Computed values

PBE run on CsLu7S11 (Cmce) finished: cell volume per atom = 25.8 Å3/atom [measured: volume = 25.13 Å³/atom (293 K, diffraction)]